Simulation summary

tetragonal GaKPo2 (I4/mcm, #140) | HISS | calculated smallest direct gap: 1.489 eV | hole mass (harmonic mean over directions): 0.481 m_e
tetragonal Zn2HgCdSe4 (P-42m, #111) | PET-OMAD-S (machine-learned potential) (remark: without LO-TO splitting) | highest zone-center phonon frequency: 203 cm⁻¹
tetragonal Sn2PtFeNb2 (I-42d, #122), biaxially strained by -3% in the (100) plane | r2SCAN | volume: 18.3 Å³ per atom
hexagonal SnPdZr (P6_3/mmc, #194) | PET-OMAD-S (machine-learned potential) | volume: 18.6 Å³ per atom [lab value: SnPdZr (F-43m): volume = 21.05 Å³/atom (diffraction)]
rhombohedral Zn3PtSr2 (R-3m, #166) | MACE-MPA-0 (machine-learned potential) | volume: 21.2 Å³ per atom
tetragonal In5PtCa (P4/mmm, #123) | r2SCAN | resistivity at 300 K: 14.5 μΩ cm
rhombohedral Sn3SSe5 (R3, #146), +3.6% [1-100]/[11-20] shear strain | r2SCAN+rVV10 | energy relative to the unstrained cell: 4.392 meV/atom | shear stress: 1.515 GPa
orthorhombic AlPd2La (Pmmn, #59) | PBEsol | resistivity at 300 K: 25.7 μΩ cm
ZnNbF6 (P312), at 10 GPa | r2SCAN (remark: without LO-TO splitting) | highest zone-center phonon frequency: 655 cm⁻¹
rhombohedral RhRbCs2F6 (R-3, #148), +2.25% [11-20]/[0001] shear strain | DD-r2SCANH | calculated smallest direct gap: 8.056 eV
monoclinic KCsAs2O4 (C2, #5) | LDA | volume: 18.8 Å³ per atom
Ca2In (I4/mmm) | PBEsol | resistivity times mean free path, ρλ (in the basal plane): 16.82 10⁻¹⁶ Ω m² | resistivity times mean free path, ρλ (along c): 13.23 10⁻¹⁶ Ω m²